DFT results

BaAgBiS3 (space group P21/m), (100) surface, 8.2 Å film; optB88-vdW; electron affinity: 4.87 eV
Y3WO7 (space group C2221), neutral antisite yttrium on the tungsten sublattice, 44 atoms/cell; hybrid DFT (HSE06); DOS within ~0.4 eV of E_F: 0.121 states/eV per atom
InAl6P4As3 (space group R3m), neutral phosphorus vacancy (site 1 of 4), 42-atom host supercell, chemical potentials taken from the elemental phases; MACE-MPA-0 (machine-learned potential) (remark: doubtful); defect formation energy: 3.63 eV
HfAuAl (space group F-43m), neutral antisite hafnium on the aluminum sublattice, 48-atom host supercell, chemical potentials taken from the elemental phases; DFT (r2SCAN); defect formation energy: 2.99 eV
K4ZnCdPbSn (space group Cm); DFT-PBEsol; mass density: 3.820 g/cm3; avg. NN distance r_NN: 3.174 Å; lattice constant a: 8.379 Å; lattice constant b: 10.85 Å; unit-cell edge length c: 6.314 Å; lattice angle β of the conventional cell: 91.18 deg
Mg2Al2S3Te2 (space group P-3m1); SCAN+rVV10; CBM effective mass: 0.34 m_0
CsH2N, (110) thin film, around 10 Å in thickness, indices relative to the ordered structure's axes, outermost H exchanged for Li; hybrid DFT (HSE06); calculated energy band gap: 0.67 eV
CuAlSTe (space group Cc), (010) face, 7.9 Å thick film; N12; electron affinity: 3.40 eV
IrAsTe (space group P21/c), (001) face, 9.3 Å thick film; DFT-PBEsol; surface energy: 1.05 J m-2
ordered Hf0.4Zr0.6N (space group I4/mmm), neutral nitrogen vacancy (next to 1 Hf and 5 Zr), 50 atoms/cell; DFT (r2SCAN); DOS within ~0.4 eV of E_F: 0.303 states/eV per atom
NiWO4 (space group P2/c); hybrid DFT (HSE06) (remark: not the ground state); calculated widest DOS gap near the Fermi level E_F: 3.188 eV; calculated gap between the highest occupied and lowest unoccupied levels: 3.188 eV; largest on-site spin moment: 1.714 Bohr magnetons [measured: optical gap = 3.0 eV (from a Tauc plot that assumes an indirect gap, at room temperature, by optical absorption, on a platelet of compacted powder), ordered moment = 2.25 μB (for Ni, by neutron diffraction, on a single crystal)]
YP5 (space group P21/m), Hf substituting for Y, 1 in 6; MACE-MPA-0 (machine-learned potential); energy of substitution: 1.16 eV
Rh6CuAl5 (space group Cmmm), (010) face, 6.3 Å thick film; r2SCAN+D3(BJ)-ATM; work function Φ: 4.87 eV
β-MgMoO4 (space group C2/m), nickel-on-molybdenum substitution (site 2 of 2), 1-in-4 replacement; r2SCAN+rVV10; calculated gap between the highest occupied and lowest unoccupied levels: 0.709 eV
Bi2O2BrI (space group P4mm); rVV10 (remark: without LO-TO splitting); top zone-centre optical mode: 423 1/cm
Ba2Sr2Cu (space group P4/mmm), neutral strontium self-interstitial, 30-atom host supercell, chemical potentials taken from the elemental phases; vdW-DF2 (remark: doubtful: it includes the strain energy of another functional's geometry); defect formation energy: 0.69 eV
SrCaZnAs2 (space group Cmc21), (010) face, 8.2 Å thick film; vdW-DF3-opt2; valence band maximum below the vacuum level: 2.88 eV
Nb4VSi3 (space group C2/c), neutral vanadium vacancy, 32 atoms/cell; BEEF-vdW; DOS within ~0.4 eV of E_F: 0.649 states/eV per atom
Pd7CuP2 (space group Fmmm), Au substituting for Pd (12-fold site), 1 in 21; DFT (r2SCAN); energy of substitution: 0.04 eV
FePtPdNi5 (space group Pmmm), neutral nickel vacancy (next to 2 Fe, 8 Ni and 2 Pt), 32-atom host supercell, chemical potentials taken from the elemental phases; r2SCAN+rVV10; defect formation energy: 1.89 eV
PuIr2Si2 (space group P4/nmm), gallium-on-silicon substitution (4-fold site), 25% Ga-doped; DFT-PBEsol (remark: not the ground state); lattice constant a: 4.077 Å; unit-cell edge length c: 10.05 Å; ⟨d_NN⟩ (dopant site, 4-fold coordination): 2.467 Å; lattice volume change on a per-atom basis: 1.521 %
Sr2Ca2Bi2S (space group I4/mmm), (100) surface, 7.8 Å film; DFT-PBEsol; work function Φ: 3.19 eV
Ba3Sr3Sn2Te8 (space group Pm); hybrid DFT (HSE06); calculated energy band gap: 1.44 eV
IrSn (space group P-3m1), tantalum-on-tin substitution, 1-in-18 replacement; hybrid DFT (HSE06); energy of substitution: -0.04 eV
SrPd6Si4 (space group P-6m2); hybrid DFT (HSE06); DOS within ~0.4 eV of E_F: 0.300 states/eV per atom
HfCrSi (space group Pnma), (010) surface, 6.8 Å film; r2SCAN+rVV10; calculated energy band gap: 0.00 eV
KH3Cu2P2O8F2 (space group C2/m), neutral fluorine self-interstitial, 36-atom host supercell, chemical potentials taken from the elemental phases; DFT (r2SCAN); defect formation energy: -0.63 eV
Y2RuNi (space group Fm-3m), (110) face, 4.7 Å thick film; DFT-PBEsol; surface energy: 1.28 J m-2
Mg2CdHgSeTe3 (space group Pm); BLYP+D3; volume per atom: 33.0 Å³ per atom
ordered ZrSe0.5S0.5 (space group Imma); SCAN; DOS within ~0.4 eV of E_F: 0.584 states/eV per atom
Mg2CdZn2S5 (space group I-4m2), (100) face, 7.8 Å thick film; DFT-PBEsol; surface energy: 0.53 J m-2
Yb4As3 (space group I-43d); TASK; DOS within ~0.4 eV of E_F: 0.578 states/eV per atom